Computed values

r2SCAN+rVV10 predicts that Cs6Sc8O15 in C2/m has a bulk modulus of 71 GPa.
DFT-r2SCAN predicts that the Pt₅Ga₃ (211) surface in Pmma, orthorhombic has a surface energy of 1.30 J/m2.
r2SCAN+U (on a learned potential's structures, which DFT didn't relax again where its forces were small, with any size correction from that potential's own relaxations) predicts that CaCu₃Ti₄O₁₂ in Im-3, cubic (ion: O, by: vacancy, directions: 3) has a migration barrier for O by vacancies in all three directions of 0.87 eV.
DFT-r2SCAN predicts that Ag2Nb2O7 in R3m has a largest atomic moment of 0.73 μB, a magnetisation of 0.00 T, a size of the spin polarisation at Fermi level of 0.00 % and a lead of parallel spins over the best other order of -5 meV per magnetic atom.
DFT-r2SCAN gives the Co₃Rh₈Ge₄ (114) surface in P4/mmm, tetragonal (slab: large) an adsorption energy of N by r2SCAN of -0.27 eV, an adsorption energy of O by r2SCAN of 0.41 eV and an adsorption energy of N less that of O by r2SCAN of -0.68 eV.
DFT-r2SCAN gives Ta₂Co₂GaAs in I-42d, tetragonal an electronic permittivity by r2SCAN of 18.88.
r2SCANh gives CuV2O5 in P-1 (remark: the magnetic order is undecided) a magnetic moment of 0.12 μB/atom.
r2SCAN+rVV10 predicts that RbSiF₅ in C2, monoclinic has a formation energy of -3.40 eV/atom.
DFT-r2SCAN predicts that AlTi₉N₁₂ in C2/m, monoclinic has a density of 4.73 g/cm³, an energy above competing phases of 57 meV/atom, a cohesive energy of 6.41 eV/atom and a states at Fermi level of 0.23 per eV per atom.
DFT-r2SCAN predicts that LiSr₂Mg₂ScN₄ in P2₁/c, monoclinic has a shear modulus of 60 GPa and a Young's modulus of 147 GPa.
a hybrid's calculation of manganese's light (HSE06 ΔSCF on r2SCAN+U's structure, scaled to measurement) gives CaPbZnGa₂GeO₈ in Pc, monoclinic an energy of Mn²⁺'s emission of 2.16 eV.
DFT-r2SCAN predicts that Li2HgSiC2 in I-42d has an energy above competing phases of 561 meV/atom.